Computed values

* Ni6ZnCd (P-6m2, no. 187): r²SCAN volume 11.9 Å^3/atom
* MgPbMn2Te4 (R3m, no. 160): MACE-MPA-0 (machine-learned potential) (remark: not the ground state) volume 36.4 Å^3/atom
* NiTe2 (Pa-3, no. 205): GGA-PBEsol volume 21.0 Å^3/atom; vs experiment: NiTe2 (P-3m1): volume 22.94 Å³/atom (diffraction)
* Nb3Cr (C2/m, no. 12): SevenNet-l3i5 (machine-learned potential) (remark: doubtful: it relaxed to a cell whose proportions differ from the given one's by over 8%) volume 16.9 Å^3/atom